Computed values

ZnTi$_{2}$Si (P4/mmm, #123) | rMS-RPBEl | energy of formation -0.4 eV per atom
TaMoSSe3 (P3m1) | r²SCAN+rVV10 | volume 21 Å³ per atom
2-MnP$_{4}$ (P$\bar{1}$, #2), -2% (010) biaxial strain | HSE | volume 14 Å³ per atom [experiment: unstrained MnP4 (P-1): volume = 14.61 Å³/atom (diffraction)]
ordered Ga$_{0.75}$Al$_{0.25}$P$_{0.25}$As$_{0.75}$ (R3m, #160), -2.4% (11$\bar{2}$0) biaxial strain | r²SCAN (remark: without LO-TO splitting) | top optical phonon 402 cm⁻¹
VCu$_{2}$S$_{4}$ (P$\bar{4}$2m, #111) | HSE06+D3(BJ) | volume 19 Å³ per atom
orthorhombic IrV, uniaxial [100] strain of -0.5% | HSE | lowest optical phonon at the zone centre (negative if imaginary) 130.2 cm⁻¹
calcite CaCO3 (R-3c), +2.25% biaxial strain in the (10-10) plane | GGA-PBEsol (remark: without LO-TO splitting) | top optical phonon 1423 cm⁻¹ [experiment: CaCO3 (calcite, R-3c): highest zone-centre phonon = 1440 cm⁻¹ (powder, film, micro-Raman)]
Ag$_{5}$Hf (P4/mmm, #123) | r²SCAN | volume 18 Å³ per atom
OsMn$_{2}$Si (Pmmm, #47), +2.4% (100) biaxial strain, out-of-plane dimension fixed | OFR2 (remark: doubtful) | net moment 0.5 μB per atom
Al$_{3}$CoSc$_{3}$Ge$_{2}$ (P$\bar{6}$2m, #189), +1.5% (10$\bar{1}$0) biaxial strain, out-of-plane dimension fixed | SevenNet-l3i5 (machine-learned potential) | energy relative to the unstrained cell 5.396 meV/atom | mean in-plane stress, positive in tension 3.273 GPa
cubic GeTe (Fm$\bar{3}$m, #225) | rVV10 | energy relative to the R3m structure 26.78 meV/atom
MgLiCuZn (F-43m) | vdW-DF3-opt1 | density of states within about 0.2 eV of the Fermi level 0.308 states/eV per atom | mean Fermi velocity 10.87 10⁵ m/s
ordered Sn$_{0.25}$Ge$_{0.625}$Si$_{0.125}$ (P3m1, #156) | r²SCAN | lattice constant a 4.152 Å | lattice constant c 13.63 Å | density 5.129 g/cm³ | mean distance to the nearest neighbour 2.490 Å | shortest distance from Sn to its first shell of neighbours 2.566 Å | longest distance from Sn to its first shell of neighbours 2.668 Å
AgSb$_{2}$ (P$\bar{3}$m1, #164) | MS2 (remark: doubtful) | mean Fermi velocity 9.113 10⁵ m/s
VGaBa$_{2}$O$_{6}$ (Fm$\bar{3}$m, #225) | AK13 | theoretical band gap 1.8 eV
HgAg$_{2}$SiSTe$_{3}$ (Cm, #8) | LDA | lowest optical phonon at the zone centre (negative if imaginary) 25.04 cm⁻¹
hcp Ru, uniaxial [1$\bar{1}$00] strain of -1% | PET-MAD-S 1.6 (machine-learned potential) (remark: without LO-TO splitting) | top optical phonon 225 cm⁻¹
NiZnSi (Pmmm) | SevenNet-0 (machine-learned potential) | bulk modulus 118 GPa
LaCa$_{2}$Ba (P4/mmm, #123) | MS1 | density of states within about 0.2 eV of the Fermi level 1.285 states/eV per atom | mean Fermi velocity 2.172 10⁵ m/s
ordered Cd$_{0.8}$Hg$_{0.2}$S (R3m, #160), at a pressure of 8 GPa | Stillinger-Weber (force field) (remark: without LO-TO splitting) | top optical phonon 418 cm⁻¹
AgAsF$_{4}$ (P4/mmm, #123) | GGA-PBEsol | lowest optical phonon at the zone centre (negative if imaginary) -238.0 cm⁻¹ | mean electronic relative permittivity 3.984 | long-wavelength refractive index (mean over directions) 1.996
4H-ZnS (P6$_{3}$mc, #186), +1.2% (0001) biaxial strain | MN15 | theoretical smallest direct gap 4.851 eV [experiment: unstrained ZnS (4H, P63mc): band gap = 3.85 eV]
BaIr2Co (R3m) | MVS | net moment 0.7 μB per atom
BaZn2Bi2 (Fmmm) | r²SCAN | lattice constant a 7.151 Å | lattice constant b 7.196 Å | lattice constant c 11.02 Å | density 8.040 g/cm³ | mean distance to the nearest neighbour 2.910 Å | mean distance from Bi to its 4 nearest neighbours 2.964 Å
CuBO2 (I-42d) | GGA-PBEsol | elastic constant C33 315.3 GPa | elastic constant C44 74.07 GPa | Poisson's ratio (Hill average) 0.347 | longitudinal speed of sound in a polycrystal 7.711 km/s | transverse speed of sound in a polycrystal 3.728 km/s | elastic Debye temperature 624.2 K
AlFeCr$_{2}$ (Pmmm, #47), -1.2% (001) biaxial strain | PET-OMat-S (machine-learned potential) | energy relative to the unstrained cell 2.591 meV/atom | mean in-plane stress, positive in tension -3.258 GPa
Sn$_{2}$Hg$_{2}$Sr (I4/mmm, #139) | rev-vdW-DF2 | volume 30 Å³ per atom
Sn$_{3}$S$_{2}$Te (P$\bar{3}$m1, #164) | HSE | theoretical band gap 0.0 eV
HfGe$_{2}$ (P6$_{2}$22, #180) | r²SCAN-L | volume 18 Å³ per atom [experiment: HfGe2 (Cmcm): volume = 18.03 Å³/atom (diffraction)]
Li2In2S3Se (C2) | PET-MAD-S 1.6 (machine-learned potential) | energy of formation -1.1 eV per atom
Hg$_{2}$Cd$_{2}$PbSe$_{5}$ (I$\bar{4}$m2, #119) | r²SCAN | energy of formation -0.5 eV per atom
YSbSe$_{4}$ (P$\bar{1}$, #2), at a pressure of 0.5 GPa | HSE06+D3(BJ) (remark: without LO-TO splitting) | top optical phonon 290 cm⁻¹